Q: What does SG4 give for ordered Mg0.25Cd0.5Hg0.25Te in P-42m, No. 111 (under 2 GPa)?
A: The cell volume per atom is 33 Å³/atom.

Task: estimate the optB88-vdW result for CsCaSb in P4/nmm, No. 129.
Answer: cell volume per atom 43 Å³/atom

Task: estimate the r2SCAN result for yuanjiangite (AuSn) ([0001] axis strained uniaxially by +1%).
Answer: cell volume per atom 23 Å³/atom
Measurements on unstrained AuSn (P63/mmc) find a volume of 22.35 Å³/atom (diffraction).

Task: estimate the MACE-MPA-0 (machine-learned potential) result for CaSn2Sb in P4/mmm.
Answer: cell volume per atom 28 Å³/atom